DFT results

| Crystal | Space group | System | Functional | Remark | Result | experiment |
|---|---|---|---|---|---|---|
| Ba2CaTaO6 | C2/m | +0.5% biaxial strain in the (001) plane | MS1 | - | D(E) averaged from about 0.2 eV below to about 0.2 eV above E$_{F}$ 0.933 states/eV per atom; strain energy E$_{s}$ 0.301 meV atom⁻¹; mean in-plane stress σ$_{∥}$ (positive = tensile) 0.809 GPa | - |
| LaLuO3 | P3m1 | +1.6% biaxial strain in the (11-20) plane | DFT (PBEsol) | doubtful | electron effective mass 1.10 mₑ | - |
| ordered FeTe$_{0.5}$Se$_{0.5}$S | Pm | - | PET-OMat-S (machine-learned potential) | - | softest optical mode frequency at q = 0 (negative if unstable) 139.8 cm-1 | - |
| La$_{4}$O$_{3}$ | I4/mmm | under biaxial strain of +1% in the (001) plane, other dimensions fixed | SevenNet-0 (machine-learned potential) | - | strain energy E$_{s}$ 2.973 meV atom⁻¹; mean in-plane stress σ$_{∥}$ (positive = tensile) 2.332 GPa | - |
| chalcopyrite CuGaTe$_{2}$ | - | - | evGW@r2SCAN | - | theoretical band gap E$_{g}$ 1.2 eV | band gap = 1.23 eV (chalcopyrite) |
| Zn2Cd3Hg3Se2Te6 | P1 | - | r2SCAN meta-GGA | - | electron effective mass 0.05 mₑ | - |
| Ba$_{2}$Lu$_{2}$O$_{5}$ | Ima2 | +1.5% (100) biaxial strain | r2SCAN meta-GGA | - | electron effective mass 0.51 mₑ | - |
| 1T-VTe$_{2}$ | P-3m1 | +1.5% (0001) biaxial strain | DFT-LDA | - | D(E) averaged from about 0.2 eV below to about 0.2 eV above E$_{F}$ 0.869 states/eV per atom; Fermi velocity averaged over the Fermi surface 2.907 10⁵ m/s; spin polarization P close to the Fermi level -0.02 %; maximum site-projected spin moment 0.168 μ_B | - |
| CI3F | Pnma | at 4.5 GPa | r2SCAN+D3(BJ) | - | largest C–ligand distance in the first coordination shell 1.358 Å; change in cell volume -20.05 % | - |
| CdSiSbAs | I2$_{1}$2$_{1}$2$_{1}$ | - | r2SCAN meta-GGA | - | average volume per atom 27 A^3/atom | - |
| Cs2AgBr7 | I4/mmm | - | DFT (PBEsol) | - | theoretical band gap E$_{g}$ 0.5 eV | - |
| CS$_{14}$ | R-3m | under an applied pressure of 2 GPa | rVV10 | - | average volume per atom 23 A^3/atom | CS14 (R-3m) at ambient pressure: volume = 25.30 Å³/atom (diffraction) |
| SrNiGe2 | Cmcm | +1.2% biaxial strain in the (010) plane | PET-OMat-S (machine-learned potential) | - | average volume per atom 20 A^3/atom | - |
| In3AlP4 | R-3m | - | MS-B86bl | - | theoretical band gap E$_{g}$ 0.0 eV | In3AlP4 (alloy, P63mc): band gap = 2.05 eV (nanostructure, 300 K, cathodoluminescence) |
| HfWTi$_{2}$Si$_{4}$ | Pmm2 | - | HSE06 hybrid DFT | - | enthalpy of formation -0.3 eV atom⁻¹ | - |
| Pb$_{3}$CdSeTe$_{3}$ | Cm | under an applied pressure of 2 GPa | GFN1-xTB (tight binding) | - | average volume per atom 28 A^3/atom | - |
| Ir5Al | P4/mmm | - | DFT-LDA | - | theoretical band gap E$_{g}$ 0.0 eV | - |
| A15 V$_{3}$Si | - | uniaxial [110] strain of -1% | CHGNet 0.3.0 (machine-learned potential) | - | strain energy E$_{s}$ 0.565 meV atom⁻¹; uniaxial normal stress (compression negative) -1.438 GPa | - |
| Sn3Sb2Se6 | P-31m | +2.25% shear strain between [11-20] and [0001] | HSE06 hybrid DFT | - | D(E) averaged from about 0.4 eV below to about 0.4 eV above E$_{F}$ 0.096 states/eV per atom | - |
| IrPtNi$_{2}$Al$_{4}$ | R-3m | - | DFT (PBEsol) | without LO-TO splitting | maximum zone-center phonon frequency (no LO-TO splitting) 337 cm-1 | - |
| Si | C2/m | - | r2SCAN meta-GGA | - | theoretical band gap E$_{g}$ 0.8 eV | Si (diamond cubic, Fd-3m): band gap = 1.12 eV (300 K, absorptance spectroscopy with Tauc analysis) |
| NiAgBi$_{4}$ | P4/mmm | - | HSE06 hybrid DFT | doubtful: it includes the strain energy of another functional's geometry | enthalpy of formation 0.0 eV atom⁻¹ | - |
| Cu$_{2}$CdGeTe$_{4}$ | I-42m | -1.2% (001) biaxial strain | DFT-LDA | - | strain energy E$_{s}$ 1.683 meV atom⁻¹; mean in-plane stress σ$_{∥}$ (positive = tensile) -0.815 GPa | - |
| CdAu$_{5}$Zn$_{2}$ | I4/mmm | - | r2SCAN meta-GGA | - | average volume per atom 17 A^3/atom | - |
| ordered Ga$_{0.5}$Al$_{0.5}$Se$_{0.875}$S$_{0.125}$ | P3m1 | under an applied pressure of 3 GPa | r2SCAN+D3(BJ) | - | average volume per atom 23 A^3/atom | - |
| Cs3NbSe2Te2 | Fmm2 | - | PET-OMat-S (machine-learned potential) | - | average volume per atom 47 A^3/atom | - |
| NaGaP | C2/m | - | TM | doubtful: it includes the strain energy of another functional's geometry | enthalpy of formation -0.4 eV atom⁻¹ | - |
| La4PSe3 | I4/mmm | +1.5% biaxial strain in the (001) plane | r2SCAN+D3(BJ)-ATM | - | D(E) averaged from about 0.2 eV below to about 0.2 eV above E$_{F}$ 0.504 states/eV per atom | - |
| TiPd$_{2}$Co | P4/mmm | - | SCAN+rVV10 | - | D(E) averaged from about 0.2 eV below to about 0.2 eV above E$_{F}$ 0.389 states/eV per atom; Fermi velocity averaged over the Fermi surface 2.849 10⁵ m/s; spin polarization P close to the Fermi level -85.96 %; maximum site-projected spin moment 1.451 μ_B | - |
| CrPtF$_{6}$ | P-1 | - | r2SCAN meta-GGA | - | magnetization M 0.2 μ_B/atom | - |
| In | Pa-3 | - | DFT (PBEsol) | - | a-axis lattice constant 5.940 Å; ρ 7.278 g/cm^3; average distance from each atom to its closest neighbor 3.173 Å | In (distorted ccp, I4/mmm): density = 7.31 g/cm³ |
| Hf$_{6}$Co$_{4}$Cu$_{5}$Au | Amm2 | under an applied pressure of 12 GPa | r2SCAN meta-GGA | - | D(E) averaged from about 0.4 eV below to about 0.4 eV above E$_{F}$ 0.665 states/eV per atom | - |